DFT results

Within DFT (r2SCAN), Sc2PdIn (P4/mmm) is found to have a crystallographic density D_x of 6.39 g/cm³, a ΔE vs. competing phases of 29 meV/atom, a crystal binding energy relative to isolated atoms of 4.36 eV atom⁻¹ and a DOS at E_F of 0.60 per eV per atom.

Within DFT (PBEsol), CaScSb (I4/mmm) is found to have an average volume per atom of 26.6 Å^3/atom.

Within r2SCANh, BiSb3Se6 (P21/m) is found to have a calculated minimum direct band gap of 1.20 eV, a crystallographic density D_x of 5.87 g/cm³ and a ΔE vs. competing phases of 24 meV/atom.

PtGeSe (Pca21) was studied in hybrid DFT (HSE06), where its calculated minimum direct band gap equals 1.48 eV and its calculated E_g (with SOC) equals 0.86 eV.

Interstitial He in Ta3Al2C (P4132) was studied in DFT (PBEsol), where its binding energy (BE) of one additional He atom equals -4.12 eV, its change in cell volume induced by one extra helium atom equals 5.8 Å^3 and its Δμ_tot of the cell upon incorporation of a single He atom equals 0.00 μB.

Within hybrid DFT (HSE06), Na2Mn2S3 (C2/c) is found to have a calculated band-gap energy of 3.50 eV.

Ba2Ga3Ge (P-6m2) was studied in r2SCAN+rVV10, where its formation enthalpy equals -0.62 eV atom⁻¹.

Zr4NbGa3 (I4/mcm) was studied in DFT (r2SCAN), where its crystallographic density D_x equals 7.17 g/cm³, its ΔE vs. competing phases equals 1 meV/atom, its crystal binding energy relative to isolated atoms equals 5.28 eV atom⁻¹ and its DOS at E_F equals 0.64 per eV per atom.

Measurements on NaGdS2 (R-3m) find a saturation moment per atom of 1.8 μB (powder, 0.5 K, SQUID magnetometry). Within DFT (r2SCAN), NaGdS2 (R-3m) is found to have a largest atom-resolved magnetic moment of 6.97 μB, a saturation magnetic polarisation J_s of 0.00 T and an energy by which FM order is favored over the best competing order of -2 meV per magnetic atom.

Within DFT (r2SCAN), YNiZn (P-62m) is found to have a crystallographic density D_x of 6.69 g/cm³, a ΔE vs. competing phases of 11 meV/atom, a crystal binding energy relative to isolated atoms of 3.83 eV atom⁻¹ and a DOS at E_F of 0.75 per eV per atom.

Within G0W0 with spin-orbit coupling, SrCaSi (Pnma) is found to have a calculated band-gap energy of 0.99 eV.

Within DFT (r2SCAN), a (20-1) slab of Pt3Si4 (C2/m) is found to have a WF of 4.92 eV.

Within DFT (r2SCAN), HfZr7V16O56 (R-3) is found to have a formation enthalpy of -2.90 eV atom⁻¹.

Within DFT (r2SCAN), TaNb3Se2 (C2/m) is found to have a magnetic moment of 0.00 μB/atom.

YZr2N3 (I4/mmm) was studied in DFT-LDA, where its calculated band-gap energy equals 0.00 eV.

A neutral N vacancy defect (VN) in ZrMoN2 (P63/mmc) was studied in DFT (r2SCAN), where its M_tot(with vacancy) − M_tot(pristine) equals 0.00 μB.